Within HSE06@PBE, a sheet of orthorhombic GeS [Pnma] (2 layers) is found to have an IP of 5.3 eV. Measurements on GeS (orthorhombic (GeS-type, Pnma)) find an ionisation energy of 5.7 eV (photoemission).
Within PBE0@PBE, a two-dimensional (2D) nanosheet of orthorhombic ordered Sn0.5Ge0.5Se [Pmc21, No. 26] (1 ML) (remark: doubtful) is found to have an IP of 4.8 eV.